NaGeSbO5 (Pna21): calculated and measured properties

Volume: calculated: DFT (r2SCAN) 14.06 Å³/atom | experiment: 14.04 Å³/atom (diffraction)